First-principles data

tetragonal Ru₄BiP (No. 99) / r²SCAN / DOS within ~0.2 eV of E_F 0.833 states/eV per atom
trigonal GaAlNSb (No. 156) / rVV10 / volume per atom 20 Å³ per atom
orthorhombic RuFe₄ (No. 69), applied [001]–[100] shear of +1.8% / GGA-PBEsol / net magnetic moment μ 2.0 Bohr magnetons per atom
orthorhombic RhCo₂Ni (No. 25) / r2SCAN+rVV10 / DOS within ~0.2 eV of E_F 0.758 states/eV per atom / spin polarisation near the Fermi level -57.23 % / maximum local spin moment 2.029 Bohr magnetons
Pb3ZrTi2O9 (Cmmm) / LAK (remark: doubtful) / average electron effective mass 0.79 m₀
tetragonal Sr₂RuNbO₆ (No. 123), -2% uniaxial strain parallel to [001] / SevenNet-0 (machine-learned potential) / E_strain 3.214 meV/atom / axial stress under uniaxial loading (tensile positive) -3.964 GPa
monoclinic Ta₃NbS₁₀ (No. 8) / GGA-PBEsol / average first-shell bond length around the S site 2.403 Å
2H-SiC (No. 186) / SCAN / directional harmonic mean hole mass ⟨1/m_h*⟩⁻¹ 0.686 m₀; vs expt.: SiC (α, hexagonal, P63mc): hole mass 1 m_e
tetragonal GeZrO₄ (No. 115) / SevenNet-l3i5 (machine-learned potential) / volume per atom 11 Å³ per atom; vs expt.: GeZrO4 (I41/a): volume 10.41 Å³/atom (diffraction)
cubic Sc₃TiN₄ (No. 221), +2% uniaxial strain parallel to [111] / GGA-PBEsol / volume per atom 11 Å³ per atom
rhombohedral SnSb₂P₂I₂ (No. 160) / LDA / formation energy from the elements -0.1 eV atom⁻¹
rhombohedral InGa₂AlSb₄ (No. 160), [0001] axis strained by +3%, remaining dimensions unchanged / GGA-PBEsol / E_strain 7.773 meV/atom / axial stress under uniaxial loading (tensile positive) 2.748 GPa